Computed values

sulvanite copper niobium sulfide (#215), same cell size and shape as Cu3VS4; DFT (PBE); calculated band gap: 1.65 eV
trigonal selenium (#154), under an applied pressure of 2 GPa; DFT-LDA; calculated smallest direct gap: 0.190 eV; vs experimental value: Se (P3221) at ambient pressure: smallest direct gap = 1.95 eV (at an unstated temperature)
RbCl (rubidium chloride) (#194); WC; volume: 43.6 Å³/atom; vs experimental value: RbCl (Fm-3m): volume = 35.63 Å³/atom (diffraction)
rock-salt barium selenide (#225), uniaxial strain ∥ [111]: +1.2%; GW (G0W0 from PBE); calculated band gap: 3.08 eV; vs experimental value: unstrained BaSe (Fm-3m): band gap = 3.58 eV
Ba2SnTiO6 (#38), uniaxial strain ∥ [001]: +0.5%; HSE06+D3(BJ); calculated band gap: 3.91 eV
FeCoPt2 (#65); DFT (PBEsol); net moment: 1.39 μB/atom
WMoS4, sheet, biaxial in-plane strain ε = +2.25%; Stillinger-Weber (force field); energy relative to the unstrained cell: 12.14 meV/atom; mean in-plane stress, positive in tension: 2.904 N/m
B2TaNbO8 (#119), uniaxial strain ∥ [110]: -1%; LAK; calculated smallest direct gap: 3.732 eV
1:2 ordered perovskite barium magnesium niobate, uniaxial strain ∥ [0001]: -2.4%; DFT (PBEsol); hole mass (harmonic mean over directions): 1.277 m_e; energy relative to the unstrained cell: 6.249 meV/atom; uniaxial stress, positive in tension: -6.090 GPa
Ba2CaMn3O9 (#35); PBE+U; volume: 12.6 Å³/atom
Hg2SSe (#166), same cell size and shape as Pb2SSe; WC; density of states within about 0.2 eV of the Fermi level: 0.598 states/eV per atom; mean Fermi velocity: 4.013 10⁵ m/s
CsCl-type potassium bromide; DFT-LDA; energy of formation: -2.13 eV/atom; vs experimental value: KBr (Fm-3m): formation enthalpy = -392.17 kJ/mol (298 K)